Computed values

SrCsBr3 (R-3) | PET-OMAD-S+D3(BJ) (machine-learned potential) | mean atomic volume 39.0 A^3/atom
PtHf2Se3Te3 (Cm) | r2SCAN+D3(BJ) | mean atomic volume 26.8 A^3/atom
CoZrBC (P4/nmm) | r2SCAN | mean atomic volume 10.5 A^3/atom
Ag7Au3 (C2/m) | PET-OMAD-S (machine-learned potential) | mean atomic volume 16.7 A^3/atom
Zn2Rh4MgGe (P4/mmm) | HSE12s | mean atomic volume 13.5 A^3/atom
L10 CoNi (P4/mmm) | MEAM (force field) | mean atomic volume 11.0 A^3/atom
PbCd3S4 (Cm) | PET-OMAD-S (machine-learned potential) | mean atomic volume 25.3 A^3/atom
Zn2Cd3STe4 (Cm) | r2SCAN | mean atomic volume 30.2 A^3/atom
CrMgCs2H6 (P-3m1) | r2SCANh | mean atomic volume 17.4 A^3/atom
ordered LiAl0.5Ga0.5Te2 (I-4) | LDA | mean atomic volume 28.3 A^3/atom
GaAl5Se6 (Cm) | LDA | mean atomic volume 23.8 A^3/atom
AgAsO3 (R-3) | MACE-MPA-0+D3(BJ) (machine-learned potential) | mean atomic volume 12.3 A^3/atom; vs experimental value: AgAsO3 (Pca21): volume 13.57 Å³/atom (diffraction)